First-principles data

- MnCoS [P-43m]: DFT (PBE) (remark: doubtful: it includes the strain energy of another functional's geometry) E − E(F-43m ordering) 148.4 meV per atom
- SrSi2-type barium silicide: DFT-LDA theoretical electronic band gap 0.00 eV [measured: BaSi2 (Pnma): band gap 1.24 eV (diffuse reflectance)]
- Ga1 N6 Sc5 [P-6m2, #187], +3% uniaxial strain along [0001], other dimensions held: DFT (r2SCAN) mean distance to the closest neighbouring atom 2.125 Å, shortest N nearest-neighbour distance 2.125 Å, largest N–ligand distance in the first coordination shell 2.347 Å
- Ge3 Hf2 O10 [C2/m, #12]: DFT (PBEsol) mass density 7.619 g/cc, mean distance to the closest neighbouring atom 1.918 Å, lattice constant a 9.830 Å, unit-cell edge length b 5.014 Å, lattice constant c 7.625 Å, cell angle beta (conventional cell) 121.5 deg
- CsTlSnF6 [P3m1]: DFT (PBE) (remark: doubtful) directional harmonic mean hole mass ⟨1/m<sub>h</sub>*⟩⁻¹ 3.175 mₑ
- Se5 Te3 W4 [P3m1, #156], -1.5% uniaxial strain along [1-100]: DFT-LDA (remark: doubtful) directional harmonic mean hole mass ⟨1/m<sub>h</sub>*⟩⁻¹ 1.074 mₑ
- cubic aluminum trifluoride, +1% biaxial strain in the (001) plane: DFT (r2SCAN) mass density 2.957 g/cc, mean distance to the closest neighbouring atom 1.803 Å, shortest F nearest-neighbour distance 1.791 Å, largest F–ligand distance in the first coordination shell 1.814 Å, lattice strain perpendicular to the (001) planes -0.259 % [measured: unstrained AlF3 (R-3c): density 3.07 g/cm³ (288 to 298 K)]
- Hf1 Pt1 Se4 [C2/m, #12], -1.5% biaxial strain in the (100) plane: r2SCAN+D3(BJ) E<sub>strained</sub> − E<sub>unstrained</sub> 4.482 meV per atom, avg. in-plane stress (+ = tension) -1.982 GPa
- galena (lead sulphide), started as rocksalt: DFT (PBEsol) lattice constant a 5.903 Å, mass density 7.727 g/cc, mean distance to the closest neighbouring atom 2.951 Å, minimum distance from Pb to any other atom 2.951 Å [measured: a = 5.936 Å (galena), density 7.597 g/cm³ (galena, at STP)]
- Sn5Si7 [P3m1]: PBE+D2 (remark: doubtful: it includes the strain energy of another functional's geometry) E<sub>f</sub> 0.14 eV/atom
- Ge1 O2 Sn1 [P4/nmm, #129]: HSE06@PBE theoretical electronic band gap 0.96 eV
- Au1 In1 Se1 Te1 [P3m1, #156]: PBEsol+D3(BJ) E<sub>f</sub> -0.06 eV/atom
- Ti7CN6 [R-3m], +2.4% uniaxial strain along [0001]: PET-OMat-S (machine-learned potential) V/N 9.8 A^3/atom
- Cd6Se5Te [R3], +1% uniaxial strain along [0001]: r2SCAN+D3(BJ) CBM effective mass 0.10 mₑ
- Mg4 O8 Pb1 Si1 [F-43m, #216]: DFT (PBEsol) bulk modulus K 148 GPa
- In<sub>2</sub>O<sub>3</sub> (indium sesquioxide) [C2/m, #12]: DFT (PBEsol) lattice constant a 12.12 Å, unit-cell edge length b 3.314 Å, lattice constant c 6.864 Å, mass density 6.970 g/cc, mean distance to the closest neighbouring atom 2.090 Å, cell angle beta (conventional cell) 106.3 deg [measured: In2O3 (bcc, Ia-3): density 7.18 g/cm³]
- Ag1 Cu1 In1 Ir1 [Pmmm, #47]: DFT-LDA density of states within about 0.2 eV of the Fermi energy 0.276 states/eV per atom, mean Fermi velocity ⟨v<sub>F</sub>⟩ 6.691 10⁵ m/s
- GeSc2Se2Te2 [R3m], +1% biaxial strain in the (0001) plane: rVV10 density of states within about 0.2 eV of the Fermi energy 0.243 states/eV per atom, E<sub>strained</sub> − E<sub>unstrained</sub> 1.619 meV per atom, avg. in-plane stress (+ = tension) 0.913 GPa
- WP [P-6m2], +1% uniaxial strain along [11-20]: DFT (r2SCAN) density of states within about 0.2 eV of the Fermi energy 0.380 states/eV per atom, mean Fermi velocity ⟨v<sub>F</sub>⟩ 6.789 10⁵ m/s
- As1 Nb1 Sb1 Ta1 [Imm2, #44], at 7.5 GPa: DFT (PBE) theoretical electronic band gap 0.00 eV
- Si2 Sn1 [I-4m2, #119]: DFT (PBEsol) (remark: without LO-TO splitting) maximum zone-center phonon frequency (no LO-TO splitting) 434 cm⁻¹
- γ-TiAl [P4/mmm], -1.2% biaxial strain in the (100) plane: DFT (PBEsol) lowest q = 0 optical phonon frequency ν<sub>opt</sub> (minus sign if imaginary) 278.5 cm⁻¹
- Ge2 Hf1 Ti1 [Pmma, #51]: MACE-MPA-0 (machine-learned potential) lowest q = 0 optical phonon frequency ν<sub>opt</sub> (minus sign if imaginary) 28.25 cm⁻¹
- willemite-II trisilicon tetranitride, at 4 GPa: DFT-LDA theoretical electronic band gap 3.95 eV [measured: Si3N4 (amorphous) at ambient pressure: band gap 5.0 eV (approximate value)]